Computed values

In the lab, CoS2 (Pa-3) shows a volume of 14.16 Å³/atom (295 K, diffraction). With r2SCAN meta-GGA, we obtain for CoS2 [Pa-3] a mean atomic volume of 14.1 Å3/atom.
With r2SCAN meta-GGA, we obtain for NiCu4Al5 [C2/m] a magnetization M of 0.00 μB/atom.